We ran r2SCAN, from the Fermi surface on Al$_3$Ru$_2$ [I4/mmm] and found that its ⟨ħω_p⟩ is 4.40 eV.
We ran PBEsol, quasi-harmonic to first order on RbDyO2 [R-3m] and found that its DFT-PBEsol average linear TEC in the range 300–1000 K is 14.3 ppm/°C, its average linear thermal expansion coefficient at 300 K (PBEsol) is 13.3 ppm/°C, its thermodynamic Gruneisen parameter γ$_{th}$ from PBEsol at T = 300 K is 1.58, its isochoric thermal pressure coefficient at 300 K calculated with the PBEsol functional is 3.42 MPa/K, its a-axis thermal expansion coefficient at 300 K (PBEsol) is 11.1 ppm/°C and its axial thermal expansivity in the b direction at 300 K from DFT-PBEsol is 11.1 ppm/°C.
When Pa2MoOs3Al8 [Cmcm] is calculated with r2SCAN, quasi-harmonic to first order, the mean linear thermal expansion coefficient at 300 K from r2SCAN is 7.2 ppm/°C, the mean α$_L$ (r²SCAN, 300–1000 K) is 7.9 ppm/°C, the thermodynamic Gruneisen parameter γ$_{th}$ at T = 300 K from the r2SCAN meta-GGA is 1.53 and the thermal pressure coefficient αK_T at 300 K calculated with r²SCAN is 3.42 MPa/K.
We ran r2SCAN on lenaite (silver iron disulfide) and found that its calculated E$_{gap}$ is 0.8 eV. In experiments on AgFeS2 (I-42d), the band gap is 0.88 eV (nanostructure, optical measurements on nanowire ensembles).
We ran PBEsol on Al$_2$Cu$_4$Ni [R-3m] and found that its formation energy per atom is -0.3 eV atom⁻¹.
When NaSi3BO8 [P-1] is calculated with r2SCAN, the highest Γ-point phonon frequency without LO–TO splitting is 1176 cm^-1, the ω of the strongest Raman mode (ω > 50 cm⁻¹) is 579 cm^-1, the Raman scattering efficiency of the strongest peak above 50 cm⁻¹ is 11.5 10⁻⁹ per cm and steradian, the total Raman scattering efficiency above 50 cm⁻¹ (excluding LO modes) is 68.8 10⁻⁹ per cm and steradian and the Raman peak area ratio A$_{strongest}$/A$_{total}$ for non-LO modes above 50 cm⁻¹ is 17 %.
We ran PBEsol on Bi$_2$Y$_3$NaTe$_2$ [R-3m] and found that its formation energy per atom is -1.1 eV atom⁻¹.
When SmCN$_2$ [R-3m] is calculated with r2SCAN, the mean atomic volume is 15 Å^3/atom.
When Zn$_4$Ir$_4$Sr$_3$ [I-43m] is calculated with PBEsol, the mean atomic volume is 21 Å^3/atom.
When SnP$_2$S$_6$ [Fdd2] is calculated with r2SCAN+rVV10, the min ω$_{opt}$(Γ) is 35 cm^-1 and the maximum phonon frequency ω$_{max}$ at Γ (with NAC) is 607 cm^-1.
When NaCa2BiH2 [Cmcm] is calculated with G0W0 with spin-orbit coupling, the calculated E$_{gap}$ is 2.1 eV.
We ran PBEsol on Al$_2$NiSc [Cmcm] and found that its resistivity of a square wire of width 8 nm at 300 K is 22.5 μΩ·cm.
When XeICl [P21/c] is calculated with r2SCAN+rVV10, the principal EFG component V$_{zz}$ at I is 186.01 10²¹ V/m², the EFG asymmetry parameter η at I is 0.07 and the highest ¹²⁷I nuclear quadrupole resonance (NQR) frequency is 927.3 MHz.
We ran r2SCAN on TiPdBa$_2$O$_6$ [Fm-3m] (remark: without LO-TO splitting) and found that its top zone-centre optical mode is 716 cm^-1.
When TiAl3-type InPd$_3$ [I4/mmm] is calculated with r2SCAN, the phonon-limited resistivity along the most conductive direction at 300 K is 3.77 μΩ·cm, the ratio of the resistivity along the least conductive direction to that along the most conductive is 1.32, the electrical resistivity due to phonon scattering at 77 K, calculated with Ziman's formula and the r2SCAN functional is 0.81 μΩ·cm, the phonon-limited (1/ρ)(dρ/dT) at T = 300 K from r2SCAN is 0.352 % per K, the Drude momentum relaxation time at T = 300 K calculated with r²SCAN is 31.1 fs and the ħω_p (r²SCAN) is 5.91 eV.
When In$_3$TlI$_4$ [Pm] is calculated with r2SCAN+rVV10, the mean atomic volume is 37 Å^3/atom.